Within HSE06@PBE, an ultrathin sheet of Hf3ZrSe8 [C2/m] (layer count 2) is found to have a theoretical smallest direct gap of 1.342 eV. Within HSE06@PBE, an ultrathin sheet of W4Se7S [R3m] (1-layer) is found to have a theoretical smallest direct gap of 2.046 eV. a (10-10)-oriented LiCaP surface [P-62m] (18.0 Å thick) was studied in DFT (LDA), where its theoretical smallest direct gap equals 0.957 eV. a (010)-oriented SnGeO4 surface [Cmmm] (9.8 Å thick) was studied in HSE06@PBE, where its theoretical smallest direct gap equals 2.509 eV. Within DFT (LDA), a (110)-oriented Ge surface (H-passivated thin film, t = 10.1 Å) is found to have a theoretical smallest direct gap of 0.987 eV. An ultrathin sheet of PbBrI [R3m] (layer count 2) was studied in HSE06@PBE, where its theoretical smallest direct gap equals 3.329 eV. When bulk BeTe (F-43m) is measured, the smallest direct gap is 4.1 eV (298 K). Within DFT-PBEsol, a (11-20)-oriented wurtzite BeTe surface [P63mc] (8.0 Å thick) is found to have a theoretical smallest direct gap of 2.356 eV. When bulk AgInTe2 (I-42d) is measured, the smallest direct gap is 1.12 eV (300 K, absorption). a (11-20)-oriented AgInTe2 surface [R3m] (7.0 Å thick) was studied in DFT-PBEsol, where its theoretical smallest direct gap equals 0.542 eV. As measured, Sb2S3 (Pnma) has a smallest direct gap of 1.72 eV (single crystal, direct, optical absorption). Within HSE06@PBE, Sb2S3 [R-3m] is found to have a theoretical smallest direct gap of 0.558 eV. Within HSE06+D3(BJ), a (11-20)-oriented Al4P3As surface [R3m] (3.9 Å thick) is found to have a theoretical smallest direct gap of 3.020 eV. Within DFT-PBE, the (010) surface of Sc3Al2N5 [Immm] (6.6 Å film) is found to have a theoretical smallest direct gap of 0.822 eV. Within DFT-PBEsol, a (11-20)-oriented CdAs2O6 surface [P-31m] (7.3 Å thick) is found to have a theoretical smallest direct gap of 1.566 eV. When bulk InP (sphalerite, F-43m) is measured, the band gap is 1.35 eV (at Γ). a (110)-oriented InP surface (10.5 Å thick) was studied in HSE06@PBE, where its theoretical smallest direct gap equals 1.656 eV. An ultrathin sheet of SnPS3 [R-3] (layer count 2) was studied in HSE06@PBE, where its theoretical smallest direct gap equals 2.535 eV. Measurements on bulk Bi2Se2Te (alloy, R-3m) find a band gap of 0.25 eV (ARPES at 10-80 K). An ultrathin sheet of skippenite (Bi2Se2Te) [R-3m] (layer count 3) was studied in r²SCAN+rVV10, where its theoretical smallest direct gap equals 0.890 eV. As measured, bulk C (diamond, Fd-3m) has a smallest direct gap of 7.4 eV (298 K). A (111) slab of diamond (C) (H-passivated thin film, t = 14.4 Å) was studied in PBE+D4 (remark: doubtful), where its theoretical smallest direct gap equals 4.978 eV. Experiment gives MgZnO2 (alloy, P63mc) a band gap of 4.5 eV (film). Within DFT-HSE06, a (11-20)-oriented MgZnO2 surface [P3m1] (4.9 Å thick) is found to have a theoretical smallest direct gap of 3.858 eV. Experimentally, bulk ZnS (2H, P63mc) has a band gap of 3.91 eV (2 K, gap at Gamma). a (10-10)-oriented 2H-ZnS surface (6.7 Å thick) was studied in HSE06@PBE, where its theoretical smallest direct gap equals 3.466 eV. Experiment gives KI (rocksalt, Fm-3m) a band gap of 6.0 eV. KI [Pm-3m] was studied in PBE0@PBE, where its theoretical smallest direct gap equals 5.259 eV. a (100)-oriented PbSnSe2 surface [P4/nmm] (6.5 Å thick) was studied in DFT (LDA), where its theoretical smallest direct gap equals 0.959 eV. Within PBE+D3(BJ), a sheet of InGaS2 [R3m] (4 layers) (remark: doubtful) is found to have a theoretical smallest direct gap of 0.924 eV. In the lab, bulk LiBiO3 (Pccn) shows an optical gap of 1.7 eV (diffuse reflectance). Within PBE0@PBE, a (11-20)-oriented LiBiO3 surface [R-3c] (10.8 Å thick) is found to have a theoretical smallest direct gap of 1.948 eV. Within DFT-r2SCAN, a (11-20)-oriented CaGa2As2 surface [R-3m] (4.0 Å thick) is found to have a theoretical smallest direct gap of 1.403 eV. Within HSEsol, a (100)-oriented HfTiO4 surface [P-421m] (9.5 Å thick) is found to have a theoretical smallest direct gap of 4.545 eV.